First-principles data

| Crystal | Space group | System | Theory | Remark | Result | measured |
|---|---|---|---|---|---|---|
| Y<sub>2</sub>CuTe (yttrium copper telluride) | Cmcm | - | DFT-r2SCAN | - | density of states N(E) averaged over approximately E<sub>F</sub> ± 0.2 eV 0.552 states/eV per atom | - |
| GdB<sub>4</sub> (gadolinium boride) | P4/mbm | Ca<sub>Gd</sub> defect, 1-in-8 replacement | DFT-HSE06 | - | density of states N(E) averaged over approximately E<sub>F</sub> ± 0.4 eV 0.105 states/eV per atom; spin polarisation near the Fermi level -7.02 %; total spin magnetic moment of the cell 49.44 Bohr magnetons; highest spin moment of any atom 7.048 Bohr magnetons | - |
| Ca<sub>2</sub>RuIrO<sub>6</sub> (calcium ruthenium iridium oxide) | C2/m | - | DFT-PBEsol | doubtful | volume per atom 11.0 Å3/atom | - |
| Cs<sub>2</sub>Hg<sub>3</sub>I<sub>8</sub> (cesium mercury iodide) | P1 | Se<sub>I</sub> defect (site 4 of 5), 1-in-16 replacement | DD-r2SCANH | - | total spin magnetic moment of the cell 1 Bohr magnetons; highest spin moment of any atom 0.441 Bohr magnetons | - |
| SnSi7C8 | C2 | neutral C interstitial, 48-atom cell, from the pure elements | SevenNet-l3i5 (machine-learned potential) | - | energy of formation 3.11 eV | - |
| Ba3SiO | Imma | As substituting for Si, 1 in 6 | r2SCAN+D4 | - | calculated widest band gap in the vicinity of the Fermi level 0.269 eV; calculated occupied-unoccupied gap 0.000 eV | undoped Ba3SiO (orthorhombic inverse perovskite, Pnma): band gap = 0.62 eV (ceramic, 300 K, diffuse reflectance) |
| BaSrSnO<sub>4</sub> (barium strontium tin oxide) | Cmc2<sub>1</sub> | - | PBE0 | - | calculated electronic band gap 5.12 eV | - |
| Au<sub>5</sub>Cu<sub>4</sub>Ga<sub>2</sub> intermetallic | C2/m | - | DFT-PBEsol | - | frequency of the lowest Γ-point optical mode (negative values denote imaginary frequencies) 38.41 cm-1 | - |
| PdCu<sub>4</sub> intermetallic | I4/m | - | DFT (LDA) | doubtful: it includes the strain energy of another functional's geometry | ΔH<sub>f</sub> -0.05 eV per atom | - |
| CuZn<sub>3</sub>Ga intermetallic | Cmcm | - | r2SCAN+rVV10 | - | ΔH<sub>f</sub> -0.02 eV per atom | - |
| V<sub>2</sub>OF<sub>4</sub> | P-1 | O<sub>i</sub><sup>0</sup> defect, pure-element reservoirs, 28-atom supercell | DFT-r2SCAN | - | energy of formation -0.10 eV | - |
| TiFeNiAl | F-43m | neutral Al vacancy, 32-atom cell, from the pure elements | DFT-r2SCAN | - | energy of formation 4.33 eV | - |
| YTaN2 | Pnma | - | DFT-PBEsol | - | ΔH<sub>f</sub> -1.61 eV per atom | - |
| InCdGaF<sub>6</sub> (indium cadmium gallium fluoride) | P312 | O<sub>F</sub> defect, 1-in-18 replacement | DFT-HSE06 | doubtful | calculated widest band gap in the vicinity of the Fermi level 1.587 eV | - |
| Ni<sub>8</sub>Pd<sub>2</sub>AlGa<sub>5</sub> intermetallic | I4/mmm | - | DFT-r2SCAN | - | density of states N(E) averaged over approximately E<sub>F</sub> ± 0.4 eV 0.413 states/eV per atom; energy of mixing ΔE<sub>mix</sub> (reference states: Ni<sub>4</sub>PdAl<sub>3</sub> and Ni<sub>4</sub>PdGa<sub>3</sub>, both in space group P4/mmm) -3.025 meV atom⁻¹ | - |
| TiRh<sub>4</sub>Zn<sub>2</sub>Al intermetallic | P4/mmm | - | DFT-r2SCAN | - | lattice constant a 4.232 Å; c lattice constant 6.030 Å | - |
| trigonal HfTaS2Te2 | P3m1, No. 156 | neutral S vacancy defect (next to 3 Ta), 24 atoms per supercell | HSE06+D3(BJ) | - | density of states N(E) averaged over approximately E<sub>F</sub> ± 0.4 eV 0.199 states/eV per atom | - |
| Mn<sub>3</sub>Fe<sub>8</sub>Si<sub>5</sub> (manganese iron silicide) | Pm-3m | Vac<sub>Si</sub><sup>0</sup> defect (site 2 of 3), 32 atoms/cell | DFT-r2SCAN | doubtful | density of states N(E) averaged over approximately E<sub>F</sub> ± 0.4 eV 0.532 states/eV per atom; spin polarisation near the Fermi level 71.03 %; total spin magnetic moment of the cell 14.03 Bohr magnetons; highest spin moment of any atom 2.781 Bohr magnetons | - |
| Mg3CuS2Te2 | C2 | - | SevenNet-0 (machine-learned potential) | - | bulk elastic modulus 46 GPa | - |
| HCdOF | Pmn21 | (010) surface, 11.0 Å film | DFT (LDA) | - | ionization energy 7.09 eV | - |
| Sn<sub>3</sub>GeO<sub>8</sub> | Cm | Vac<sub>O</sub><sup>0</sup> defect (site 5 of 8), pure-element reservoirs, 36-atom supercell | DFT (LDA) | doubtful: it includes the strain energy of another functional's geometry | energy of formation 3.84 eV | - |
| Ta<sub>3</sub>Se<sub>12</sub>I | P4/mnc | - | DFT-PBEsol | - | crystal density 6.411 g/cm³; average nearest-neighbor distance 2.490 Å; lattice constant a 9.385 Å; c lattice constant 19.03 Å; Ta–neighbour distance averaged over the 8 closest atoms 2.647 Å | a = 9.477, c = 19.071 Å |
| RuIr intermetallic | Cm | Pt<sub>Ru</sub> defect (site 5 of 5), 1-in-15 replacement | DFT-r2SCAN | - | lattice constant a 16.58 Å; b lattice parameter 2.723 Å; c lattice constant 6.412 Å; avg. dopant–NN distance (12 neighbors) 2.732 Å; relative change in volume per atom 0.458 % | - |
| MnNiSe<sub>3</sub> (manganese nickel selenide) | R-3 | (10-11) slab, 10.1 Å slab | DFT-PBEsol | - | density of states N(E) averaged over approximately E<sub>F</sub> ± 0.2 eV 0.692 states/eV per atom; spin polarisation near the Fermi level -0.27 %; highest spin moment of any atom 2.736 Bohr magnetons | - |
| TiIrCoSi (titanium iridium cobalt silicide) | F-43m | - | DFT (LDA) | not the ground state | density of states N(E) averaged over approximately E<sub>F</sub> ± 0.2 eV 0.648 states/eV per atom; average electron speed at the Fermi level 1.559 10⁵ m/s; spin polarisation near the Fermi level -24.95 %; highest spin moment of any atom 1.325 Bohr magnetons | - |
| Nb<sub>3</sub>Te<sub>4</sub> (niobium telluride) | P6<sub>3</sub>/m | Na<sub>Nb</sub> defect, 1-in-18 replacement | TM | doubtful: it includes the strain energy of another functional's geometry | energy of substitution 0.87 eV | - |
| PaCl<sub>4</sub> (protactinium chloride) | I4<sub>1</sub>/amd | (0 0 1) slab, 11.2 Å slab | DFT-PBEsol | - | average nearest-neighbor distance 2.632 Å; film thickness measured between the outermost atomic centers 10.29 Å; shortest nearest-neighbor distance 2.497 Å | - |
| Ba<sub>2</sub>TaS<sub>2</sub>Se<sub>2</sub> | I4/mmm | - | PET-MAD-S 1.6 (machine-learned potential) | without LO-TO splitting | maximum zone-center phonon frequency (no LO-TO splitting) 349 cm-1 | - |
| La2Pd4Al3Si | P-4m2 | Pt substituting for Pd (site 2 of 3), 1 in 16 | HSEsol | - | density of states N(E) averaged over approximately E<sub>F</sub> ± 0.4 eV 0.504 states/eV per atom | - |
| Sn<sub>5</sub>O<sub>6</sub> (tin oxide) | P2<sub>1</sub>/c | Se<sub>O</sub> defect (site 2 of 3), 1-in-24 replacement | SevenNet-0 (machine-learned potential) | doubtful: it includes the strain energy of another functional's geometry | energy of substitution 2.47 eV | - |
| LaCoPO | - | slab model of the (100) surface, ~10 Å thick, outermost La replaced by Lu | DFT-HSE06 | - | work function Φ 4.45 eV | - |
| Fe3PtNi2 | - | (110) film, about 7 Å thick (on the ordered crystal's own axes), with Mn for the outermost Fe | DFT-PBEsol | - | density of states N(E) averaged over approximately E<sub>F</sub> ± 0.2 eV 0.887 states/eV per atom; spin polarisation near the Fermi level -38.57 %; highest spin moment of any atom 3.805 Bohr magnetons | - |